At the r2SCAN+U level, CuMg14ZnO16 (Pmmm) shows a magnitude of the Zn quadrupole coupling constant of 8.00 MHz and a highest Zn NQR frequency of 2.24 MHz. According to r2SCAN shifted to the HSE06 gap, AgCO2N6 (P2/c, #13) has a long-wavelength refractive index of 1.88, an ion-clamped dielectric constant of 3.53, a real part of the complex refractive index at 589 nm of 1.94, a birefringence Δn at long wavelengths of 0.252, a birefringence value (Δn) at λ = 589 nm of 0.269 and a ν_d of 21. At the DFT (r2SCAN) level, AuPtMg2Sr (I4mm, #107) shows a shear modulus μ of 23.9 GPa, a modulus of elasticity in tension of 64.0 GPa, a Poisson coefficient of 0.34, a density of 7.77 g/cm3, a bulk modulus of 64.6 GPa and a universal anisotropy of 0.13. According to hybrid DFT (HSE06), ordered ZnSe0.8S0.2 (P3m1, #156) has a theoretical min. direct gap of 2.47 eV, a theoretical band gap in the presence of spin-orbit coupling of 2.33 eV and a theoretical direct gap E_g,dir with spin-orbit coupling included of 2.33 eV. When ZnSe0.8S0.2 (P63mc) is measured, the band gap is 2.84 eV (nanostructure, UV-vis absorption edge). According to DFT (r2SCAN), Sc8CAs3S3 (R-3m, #166) has an unscreened intraband plasma energy of 2.95 eV, a minimum unscreened ħω_p over polarizations of 2.73 eV, a lowest plasmon excitation energy of 17.86 eV, a solar absorptance of an opaque sample of 61 %, a daylight transmittance of a 10 nm film of 51 % and a width of the photon-energy range with hyperbolic dispersion of 0.00 eV. According to r2SCAN+rVV10, C38H24Co2N6O10 (P-1, #2) has a single-crystal elastic constant C45 of 12.2 GPa, a single-crystal elastic constant C46 of 3.6 GPa and a single-crystal elastic constant C56 of 6.5 GPa. According to r2SCAN+rVV10, C8H4N2 (P21/c) has a K_0 of 13 GPa. At the r2SCAN+rVV10 level, HgSiTe3 (C2/m, #12) shows a ΔE_f of -0.09 eV per atom. According to DFT (r2SCAN), MnZrSi (Pnma, #62) has a single-crystal elastic constant C11 of 255 GPa, a single-crystal elastic constant C12 of 92.9 GPa, a single-crystal elastic constant C13 of 46.9 GPa, a single-crystal elastic constant C22 of 225 GPa, a single-crystal elastic constant C23 of 75.8 GPa and a single-crystal elastic constant C33 of 238 GPa. At the DFT (r2SCAN) level, SrZnAsF (P4/nmm) shows an electron effective mass m_n* (density of states) of 0.39 m_0, a CB effective density of states at 300 K of 6.2e+18 per cm³, an energy offset of the second conduction band from the first of 0.76 eV, a hole eff. mass of 0.47 m_0, a hole DOS mass m_dh of 3.3 m_0 and a valence-band effective DOS at 300 K of 1.5e+20 per cm³. According to DFT (r2SCAN), Au15Sr2Sb2 (R-3m, #166) has a ΔE_f of -0.28 eV per atom. At the r2SCAN+rVV10 level, BaNaBSe3 (C2/m, #12) shows a hole effective mass along the b axis of 0.45 m_0, a m* of holes at 3° from the a-axis of 0.68 m_0 and a hole effective mass at 3° from the normal to the ab plane of 19 m_0.